First-principles data

1. Ge2SSe (#166): SevenNet-0 (machine-learned potential) elastic constant C44 60.88 GPa, Poisson's ratio (Hill average) 0.262, longitudinal speed of sound in a polycrystal 4.529 km/s, transverse speed of sound in a polycrystal 2.573 km/s, elastic Debye temperature 305.3 K
2. GeO6SiSn (#3): r2SCAN+rVV10 electron effective mass 0.49 m_e
3. aluminium antimonide (AlSb) (#119): PET-OMAD-S (machine-learned potential) formation energy 0.04 eV/atom [experiment: AlSb (zincblende, F-43m): formation enthalpy -50.2 kJ/mol (300 K)]
4. Cd2Zr (#139): LDA density of states within about 0.2 eV of the Fermi level 0.632 states/eV per atom, mean Fermi velocity 5.451 10⁵ m/s
5. MoS6W2 (#156), -1.5% biaxial strain in the (0001) plane: rVV10 energy relative to the unstrained cell 7.139 meV/atom, mean in-plane stress, positive in tension -4.201 GPa
6. rutile vanadium(IV) oxide, +1% uniaxial strain along [001]: PBEsol lattice constant a 4.541 Å, lattice constant c 2.844 Å, density 4.697 g/cm³, mean distance to the nearest neighbour 1.918 Å, shortest distance from O to its first shell of neighbours 1.918 Å, longest distance from O to its first shell of neighbours 1.923 Å [experiment: unstrained VO2 (VO2 (R), rutile, P42/mnm): a = 4.53, c = 2.869 Å (polycrystal); unstrained VO2 (tetragonal, P42/mnm): density 4.65 g/cm³ (theoretical density)]
7. zinc silicon nitride (ZnSiN2) (#156), +1% biaxial strain in the (11-20) plane: PET-MAD-S 1.6 (machine-learned potential) energy relative to the unstrained cell 2.580 meV/atom, mean in-plane stress, positive in tension 3.851 GPa
8. rock-salt barium monoselenide, at 1 GPa: vdW-DF2 hole mass (harmonic mean over directions) 0.496 m_e
9. Mg3Na2P2S (P4/mmm), -0.8% biaxial strain in the (001) plane: SevenNet-0 (machine-learned potential) volume 19.1 Å³/atom
10. C2SiTi (#156), +2% biaxial strain in the (0001) plane, other dimensions held: MACE-MPA-0 (machine-learned potential) energy relative to the unstrained cell 12.26 meV/atom, mean in-plane stress, positive in tension 7.896 GPa
11. KLaRu2Se6 (#123): SevenNet-l3i5 (machine-learned potential) formation energy -0.66 eV/atom
12. MnNiPO5 (C2/c): PBE+U volume 11.2 Å³/atom
13. ScBiSe2Te, sheet: r²SCAN (remark: doubtful) electron affinity 4.07 eV
14. AuBiCs2I6 (#123): MACE-MPA-0 (machine-learned potential) shear modulus (Hill average) 7.04 GPa, Young's modulus (Hill average) 18.26 GPa, elastic constant C11 43.51 GPa, elastic constant C12 10.63 GPa, elastic constant C13 8.93 GPa, elastic constant C33 13.28 GPa
15. PtS4Se2Sn2, ultrathin sheet, +1.6% biaxial strain in its plane: PBE energy relative to the unstrained cell 5.359 meV/atom, mean in-plane stress, positive in tension 1.305 N/m
16. carbon (C) (#206), -2.4% biaxial strain in the (110) plane: r²SCAN volume 5.3 Å³/atom [experiment: unstrained C (Fd-3m): volume 5.67 Å³/atom (323 K, diffraction)]
17. CsEuI3 (#194): PBE+U largest spin moment on one atom 6.740 μB
18. Co3Cr3Ir2 (#187): LDA volume 11.2 Å³/atom
19. N8Si6Sr (#44): WC (remark: doubtful: it includes the strain energy of another functional's geometry) formation energy -1.24 eV/atom
20. LaFeSi (P4/nmm): vdW-DF-cx density of states within about 0.2 eV of the Fermi level 0.921 states/eV per atom
21. SSeSn2 (#166), -2% biaxial strain in the (10-10) plane: PET-OMAD-S (machine-learned potential) (remark: without LO-TO splitting) highest zone-center phonon 177 cm-1
22. Ge13Sn (#8), -2% biaxial strain in the (010) plane: PBE calculated band gap 0.00 eV
23. MoP4Ta2V (#6), -1% uniaxial strain along [010]: PBE calculated band gap 0.00 eV
24. germanium (Ge) (#229), at 0.5 GPa: PBE density of states at the Fermi level 0.516 states/eV per atom, mean Fermi velocity 15.59 10⁵ m/s, elastic constant C11 46.57 GPa, elastic constant C12 76.41 GPa, elastic constant C44 16.63 GPa
25. Si (C2/m): PET-MAD-S 1.6 (machine-learned potential) volume 21.0 Å³/atom [experiment: Si (Fd-3m): volume 20.02 Å³/atom (300 K, diffraction)]
26. CrVO4-type O4PV (#63), spins ferromagnetic: PBE (remark: doubtful) density of states within about 0.4 eV of the Fermi level 0.380 states/eV per atom, spin polarisation near the Fermi level 100 %
27. MoNi (#123), +1.6% biaxial strain in the (001) plane: PBEsol volume 12.9 Å³/atom
28. Al2BiO6Sc (#121), at 5 GPa: GLLB-SC calculated smallest direct gap 4.972 eV
29. HfO8SnZn4 (#10), on the lattice of Cd4HfSnO8: PBE0@PBE calculated band gap 3.56 eV
30. Hf2NbO8Zr (#21): MACE-MPA-0 (machine-learned potential) bulk modulus 148 GPa
31. Ga3AlP3As (Amm2): PET-OMAD-S+D3(BJ) (machine-learned potential) volume 20.2 Å³/atom
32. HfO6Pb2Ti (#87): PBEsol lowest optical phonon at the zone centre (negative if imaginary) -63.11 cm⁻¹, mean electronic relative permittivity 7.437, long-wavelength refractive index (mean over directions) 2.727, birefringence (extraordinary less ordinary index) 0.018